First-principles data

When Al4GaN5 [R3m] is calculated with PET-MAD-S 1.6+D3(BJ) (machine-learned potential), the elastic constant C44 is 110.4 GPa, the ν (Hill average) is 0.233, the theoretical Vickers hardness (Hv, empirical model) is 19.36 GPa, the polycrystalline P-wave velocity is 9.702 km s⁻¹, the shear sound speed (polycrystalline) is 5.728 km s⁻¹ and the Debye temperature ΘD from the average sound velocity is 862.1 K.
We ran PET-OMat-S (machine-learned potential) on NbBSi₂ [R3m, rhombohedral] (remark: doubtful: it relaxed to a cell whose proportions differ from the given one's by over 8%) and found that its elastic constant C44 is 57.84 GPa, its ν (Hill average) is 0.337, its polycrystalline P-wave velocity is 6.585 km s⁻¹, its shear sound speed (polycrystalline) is 3.264 km s⁻¹ and its Debye temperature ΘD from the average sound velocity is 454.4 K.
We ran PET-OMat-S (machine-learned potential) on NiPt₂Fe [P3m1, trigonal] and found that its elastic constant C44 is 42.52 GPa, its ν (Hill average) is 0.351, its polycrystalline P-wave velocity is 4.429 km s⁻¹, its shear sound speed (polycrystalline) is 2.120 km s⁻¹ and its Debye temperature ΘD from the average sound velocity is 296.1 K.
When NbAs [I4₁md, tetragonal] is calculated with SevenNet-0 (machine-learned potential), the elastic constant C44 is 37.77 GPa, the ν (Hill average) is 0.354, the polycrystalline P-wave velocity is 5.146 km s⁻¹, the shear sound speed (polycrystalline) is 2.448 km s⁻¹ and the Debye temperature ΘD from the average sound velocity is 312.9 K. Experimentally, it has a Debye temperature of 450 K (Weyl semimetal phase, single crystal, calorimetric, thermal relaxation calorimetry).
When Hg₆CdCaS₈ [P-42m, tetragonal] is calculated with MACE-MPA-0 (machine-learned potential), the elastic constant C44 is 17.97 GPa, the ν (Hill average) is 0.377, the polycrystalline P-wave velocity is 3.223 km s⁻¹, the shear sound speed (polycrystalline) is 1.431 km s⁻¹ and the Debye temperature ΘD from the average sound velocity is 159.2 K.
When ordered W₀.₂₅Mo₀.₇₅S₂ [P-6m2, hexagonal] is calculated with PET-OMat-S+D3(BJ) (machine-learned potential), the elastic constant C44 is 12.89 GPa and the ν (Hill average) is 0.240.
When Hf₂PbBaO₆ [P4/mmm, tetragonal] is calculated with MACE-MPA-0 (machine-learned potential), the elastic constant C44 is 79.87 GPa, the ν (Hill average) is 0.273, the polycrystalline P-wave velocity is 5.643 km s⁻¹, the shear sound speed (polycrystalline) is 3.154 km s⁻¹ and the Debye temperature ΘD from the average sound velocity is 427.4 K.
We ran PET-OMAD-S (machine-learned potential) on Ga2Al2SbAs3 [P-4m2] and found that its elastic constant C44 is 43.62 GPa, its ν (Hill average) is 0.263, its theoretical Vickers hardness (Hv, empirical model) is 5.033 GPa, its polycrystalline P-wave velocity is 4.740 km s⁻¹, its shear sound speed (polycrystalline) is 2.688 km s⁻¹ and its Debye temperature ΘD from the average sound velocity is 307.2 K.
When Al3PAs2 [P3m1] is calculated with GFN1-xTB (tight binding), the elastic constant C44 is 26.49 GPa, the ν (Hill average) is 0.303, the theoretical Vickers hardness (Hv, empirical model) is 4.691 GPa, the polycrystalline P-wave velocity is 5.710 km s⁻¹, the shear sound speed (polycrystalline) is 3.037 km s⁻¹ and the Debye temperature ΘD from the average sound velocity is 363.3 K.
We ran PET-OMat-S (machine-learned potential) on Cd₂Ni₃Fe₃C₂ [P4mm, tetragonal] and found that its elastic constant C44 is 58.13 GPa, its ν (Hill average) is 0.323, its polycrystalline P-wave velocity is 5.521 km s⁻¹, its shear sound speed (polycrystalline) is 2.823 km s⁻¹ and its Debye temperature ΘD from the average sound velocity is 416.8 K.
We ran PBEsol on TiN [Fm-3m] (on the lattice of TiC) and found that its elastic constant C44 is 159.3 GPa, its ν (Hill average) is 0.204, its polycrystalline P-wave velocity is 9.361 km s⁻¹, its shear sound speed (polycrystalline) is 5.706 km s⁻¹ and its Debye temperature ΘD from the average sound velocity is 874.2 K. In the lab, unstrained TiN (B1, Fm-3m) shows a Debye temperature of 636 K (calorimetric, computed per mole of metal atoms, not per mole of all atoms, low-temperature specific heat). In the lab, unstrained TiN (Fm-3m) shows a Poisson's ratio of 0.19 (polycrystal, 298 K), a longitudinal speed of sound of 9.4 km/s (Brillouin scattering) and a transverse speed of sound of 5.72 km/s (Brillouin scattering). In the lab, unstrained TiN (cubic, Fm-3m) shows a C44 of 163 GPa.
We ran PET-OMAD-S (machine-learned potential) on Ga₃P₂Sb [P3m1, trigonal] (at the lattice parameters of In₃P₂Sb) and found that its elastic constant C44 is 27.76 GPa, its ν (Hill average) is 0.026, its polycrystalline P-wave velocity is 3.823 km s⁻¹, its shear sound speed (polycrystalline) is 2.667 km s⁻¹ and its Debye temperature ΘD from the average sound velocity is 283.3 K.
We ran SevenNet-0+D3(BJ) (machine-learned potential) on ZrBaO₂I₂ [P4mm, tetragonal] and found that its elastic constant C44 is 9.60 GPa and its ν (Hill average) is 0.265.
We ran PET-OMat-S (machine-learned potential) on PbSiGe2 [P-4m2] and found that its elastic constant C44 is 32.64 GPa.
We ran PBE on B2 NiAl [Pm-3m] and found that its elastic constant C44 is 117.6 GPa, its isotropically averaged Drude plasma energy is 7.127 eV, its orientation-averaged ρλ product is 7.389 10⁻¹⁶ Ω m², its ν (Hill average) is 0.304, its polycrystalline P-wave velocity is 6.599 km s⁻¹ and its shear sound speed (polycrystalline) is 3.503 km s⁻¹. In experiments on it, the C44 is 116 GPa and the Poisson's ratio is 0.307.
We ran SevenNet-l3i5 (machine-learned potential) on PbSrF₄ [R-3m, rhombohedral] and found that its elastic constant C44 is 31.09 GPa, its ν (Hill average) is 0.310, its polycrystalline P-wave velocity is 4.205 km s⁻¹, its shear sound speed (polycrystalline) is 2.205 km s⁻¹ and its Debye temperature ΘD from the average sound velocity is 283.5 K.